Calculations on Ti3GaN2 (space group P6_3/mmc, no. 194) (at 2.5 GPa) with DFT (PBEsol) yield a volume of 11 A^3/atom.
With SevenNet-0 (machine-learned potential), we obtain for chromium disilicide (space group Fddd, no. 70) (remark: without LO-TO splitting) a highest optical phonon frequency at Γ of 334 1/cm. As measured, CrSi2 (P6222) has a highest zone-centre phonon of 456 cm⁻¹ (the highest Raman-active mode, at 295 K, by Raman spectroscopy, on a single crystal).
Calculations on PdCoPt2 (space group P4/mmm, no. 123) with AM05+SOC yield a N(E) within ~0.2 eV of EF of 1.459 states/eV per atom, a largest single-site spin moment (m_max) of 1.899 Bohr magnetons and a magnitude of the largest atomic orbital magnetic moment of 0.118 Bohr magnetons.
Calculations on TiFe2Cd (space group P4/mmm, no. 123) with rVV10 (remark: doubtful) yield a net spin moment of 0.5 μB per atom.
Calculations on CuAu-type copper indium sulfide (+1% uniaxial strain along [110]) with hybrid DFT (HSE06) yield a strong-absorption onset (α = 10 μm⁻¹) of 2.875 eV, a power reflection coefficient at 589 nm of 20.07 %, a real refractive index (589 nm) of 2.610, an extinction coefficient κ (λ = 589 nm) of 0.169, a real refractive index (193 nm) of 2.424 and an extinction coefficient κ (λ = 193 nm) of 1.420. When unstrained CuInS2 (chalcopyrite, I-42d) is measured, the refractive index is 2.6.
With revTPSS, we obtain for UCaO4 (space group R-3m, no. 166) a calculated bandgap of 2.3 eV.
With DFT (PBEsol), we obtain for lead metastannate (space group Fd-3m, no. 227) (at 2 GPa) a volume of 15 A^3/atom. Experiment gives PbSnO3 (Fd-3m) at ambient pressure a volume of 15.39 Å³/atom (diffraction).
Calculations on MnAu7 (space group I4/mmm, no. 139) with hybrid DFT (HSE06) yield a N(E) within ~0.4 eV of EF of 0.261 states/eV per atom and a largest single-site spin moment (m_max) of 4.618 Bohr magnetons.
With TPSSh, we obtain for Rb2MgZnF6 (space group Fm-3m, no. 225) a calculated bandgap of 7.1 eV.
Calculations on Bi2Si3O9 (space group P6_3/m, no. 176) (at 4 GPa) with evGW0@PBEsol yield a calculated direct gap Eg,dir of 5.559 eV.
Calculations on calcium thioaluminate (space group I422, no. 97) (+1.6% uniaxial strain along [100], other dimensions held) with hybrid DFT (HSE06) (remark: doubtful) yield a hole eff. mass (directional harmonic avg.) of 1.072 m0.
Calculations on C4H6N2S2Sn (space group Pmmn, no. 59) (at 3 GPa) with r²SCAN+rVV10+SOC yield a conduction-band effective mass of 0.86 m0.